GFN1-xTB (tight binding) predicts that SiGe (P3m1) (under uniaxial strain of -0.75% in the [0001] direction) (remark: without LO-TO splitting) has a highest zone-center phonon frequency of 427 cm-1. In the lab, Si0.5Ge0.5 (diamond-type random alloy, Fd-3m) shows a highest zone-centre phonon of 490 cm⁻¹ (film, 300 K, Raman scattering).

HSE06@PBE gives the gallium aluminum oxide Ga3AlO6 (Cm) ((001) plane strained biaxially by -3%) a theoretical smallest direct gap of 4.775 eV. In experiments on Al0.5Ga1.5O3 (alloy, monoclinic beta, C2/m), the band gap is 5.15 eV (film, XPS energy loss onset).

GGA-PBE gives rhombohedral Al4C3 (R-3m) (-0.8% biaxial strain in the (0001) plane) a volume of 11.5 Å³/atom. Experimentally, unstrained Al4C3 (R-3m) has a volume of 11.42 Å³/atom (diffraction).

PBE0 gives the cadmium manganese selenide CdMnSe2 (Pm) ((100) plane strained biaxially by +1%) a theoretical band gap of 2.81 eV.

Tersoff (force field) gives Ge3Si7 (R3m) an elastic constant C44 of 48.71 GPa, a Poisson's ratio (Hill average) of 0.249, a Vickers hardness (empirical estimate) of 8.267 GPa, a longitudinal speed of sound in a polycrystal of 7.029 km/s, a transverse speed of sound in a polycrystal of 4.064 km/s and an elastic Debye temperature of 488.6 K.

GGA-PBEsol predicts that Nb2C (diniobium carbide) (P-3m1) has a lattice constant a of 3.108 Å, a lattice constant c of 4.947 Å, a density of 7.938 g/cm³, a mean distance to the nearest neighbour of 2.180 Å, a shortest distance from Nb to its first shell of neighbours of 2.180 Å and a longest distance from Nb to its first shell of neighbours of 2.180 Å. Measurements on Nb2C (P-3m1) find a = 3.128, c = 4.974 Å (Mo2C type, pseudohexagonal) and a density of 7.85 g/cm³ (Mo2C type, x-ray).

revPBE gives the tantalum hafnium carbide TaHfC2 (P4/mmm) a volume of 12.0 Å³/atom.

r²SCAN gives the zirconium molybdenum nitride ZrMoN2 (P-3m1) a formation energy of -0.98 eV/atom.

GGA-PBEsol predicts that Ag2O3 (Fdd2) (-1% uniaxial strain along [001]) has a volume of 12.3 Å³/atom. In the lab, unstrained Ag2O3 (Fdd2) shows a volume of 12.36 Å³/atom (diffraction).

DFT-LDA predicts that intermetallic Li2SrGa2 (I4/mmm) ((001) plane strained biaxially by +1%) has a density of states within about 0.2 eV of the Fermi level of 0.316 states/eV per atom.

GGA-PBE predicts that a 2D sheet of ZrTe2 (zirconium ditelluride) (uniaxial strain of +0.5% parallel to the shortest primitive vector) has a mean distance to the nearest neighbour of 2.910 Å, a height between the outermost atoms of 3.598 Å, a shortest distance from Te to its first shell of neighbours of 2.910 Å, a longest distance from Te to its first shell of neighbours of 2.913 Å and a transverse strain in the plane of -0.075 %.

PET-OMAD-S (machine-learned potential) gives CdHgSeTe (R3m) an energy relative to the I-4m2 structure of 10.86 meV/atom.